Computed values

Crystal  Space group  System  Theory  Remark  Result  expt.
Ru3 Ta1  Pm-3m, cubic  -  r2SCAN meta-GGA  -  volume per atom 15 Å^3/atom  -
Nb3Fe3Ga2C2  P-4m2  on the lattice of Cr3Fe3Ga2C2  RPBE  -  net magnetization 0.3 μB/atom  -
SnO2  Fd-3m  -  GGA-PBEsol  -  calculated E_g^dir 1.609 eV  SnO2 (P42/mnm): band gap 3.6 eV (300 K, optical)
PbSrHfSnO6  P4/mmm  -  vdW-DF-C09  -  directionally averaged hole effective mass (harmonic mean) 1.473 m_e  -
HfSnO4  Cmmm  -  SCAN  -  volume per atom 12 Å^3/atom  -
copper antimony disulfide (CuSbS2)  R3m, rhombohedral  -  SevenNet-0 (machine-learned potential)  -  volume per atom 23 Å^3/atom  CuSbS2 (Pnma): volume 20.69 Å³/atom (diffraction)
tetragonal strontium carbide  I4/mmm, tetragonal  +3% uniaxial strain along [110], other dimensions held  GGA-PBE  -  wavenumber of the lowest-lying optical phonon at the Brillouin zone centre (negative if imaginary) 140.5 cm⁻¹  -
cubic MgPb2TeO6  -  +1.5% biaxial strain in the (001) plane, other dimensions held  B3LYP  doubtful: the step to a band edge, which was taken from another method's bands, may not hold here  calculated E_g^dir 4.484 eV  -
In5NAs4  R3m  -  r2SCAN meta-GGA  -  volume per atom 26 Å^3/atom  -
Re1 S4 W1  Pm, monoclinic  +1.5% uniaxial strain along [100]  PBE+D3(BJ)  -  volume per atom 17 Å^3/atom  -
ordered Sn0.5Ge0.5  I-4m2, tetragonal  +1.2% uniaxial strain along [110]  PET-OMAD-S (machine-learned potential)  -  strain energy per atom 0.717 meV/atom; stress along the uniaxial loading direction (positive for tension) 0.846 GPa  -
1T-HfSe2  P-3m1  -  PBE+D3(BJ)  -  wavenumber of the lowest-lying optical phonon at the Brillouin zone centre (negative if imaginary) 100.9 cm⁻¹  -
Re1 S3 Se1 Sn1  P3m1, trigonal  -  r2SCAN+rVV10  -  density of states within about 0.4 eV of the Fermi energy 0.376 states/eV per atom  -
Ga1 In1 Se3  P6_3/mmc, hexagonal  on the lattice of InGaS3  WC  doubtful  density of states within about 0.2 eV of the Fermi energy 0.022 states/eV per atom  -
H4 Mg3 O5  P-3m1, trigonal  +1% uniaxial strain along [1-100]  PBEsol+D3  -  calculated E_g^dir 4.108 eV  -
ordered Ba0.5Sr0.5RuO3  Amm2, orthorhombic  -  MACE-MPA-0 (machine-learned potential)  -  volume per atom 13 Å^3/atom  -